r²SCAN predicts that Na2Sc2As2O [I4/mmm] (+2.4% uniaxial strain along [001]) has a unit-cell edge length a of 4.289 Å, a cell parameter along the c axis of 15.48 Å, a calculated density of 3.518 g/cm^3, an avg. NN distance rNN of 2.525 Å, a minimum distance from Sc to its nearest neighbors of 2.144 Å and a distance from scandium to the furthest atom in its first coordination sphere of 2.144 Å.

rSCAN predicts that Sr2CN2Cl2 [P-3m1] has a heat of formation of -1.73 eV/atom.

MS-B86bl gives ScIrCoGe [F-43m] (at 15 gigapascals) an atomic volume of 13.4 Å^3/atom.

mBJ gives Be4MgTe5 [I-4m2] a strong-absorption onset (α = 10 μm⁻¹) of 4.090 eV, a reflectivity at 589 nm of 20.65 %, an optical constant n at 589 nm of 2.666, a k at 589 nm of 0.000, an optical constant n at 193 nm of 1.726 and a k at 193 nm of 2.961.

r²SCAN gives CsCl-type RuAl (biaxially strained by +1.6% in the (110) plane, cell otherwise fixed) a calculated band gap of 0.00 eV. When unstrained RuAl (Pm-3m) is measured, the band gap is 0 eV (metallic, no gap).

vdW-DF predicts that Pb5HgS3Te3 [P3m1] has a heat of formation of -0.52 eV/atom.

r²SCAN predicts that WCu7 [Fm-3m] has a calculated band gap of 0.00 eV.

mBEEF gives NbWMoSe6 [Cm] a DOS within ~0.2 eV of EF of 0.403 states/eV per atom.

rVV10 predicts that C7H3F2N [P21/m] (at 1 GPa) (remark: without LO-TO splitting) has a highest Γ-point phonon frequency of 3171 cm⁻¹.

rev-vdW-DF2 gives Nb2MoSe6 [C2/m] (remark: doubtful: it includes the strain energy of another functional's geometry) a heat of formation of -0.74 eV/atom.

r²SCAN predicts that Zr6GeBi2 [P-62m] (P-62m ordered phase, 42% dissimilar pairs) has an atomic volume of 22.8 Å^3/atom.

MACE-MPA-0 (machine-learned potential) predicts that Ti6CrSb2 [Amm2] (-2% uniaxial strain along [001]) (remark: doubtful: it relaxed to a cell whose proportions differ from the given one's by over 8%) has a strain energy Es of 2.373 meV/atom and an axial stress under uniaxial loading (tensile positive) of -2.217 GPa.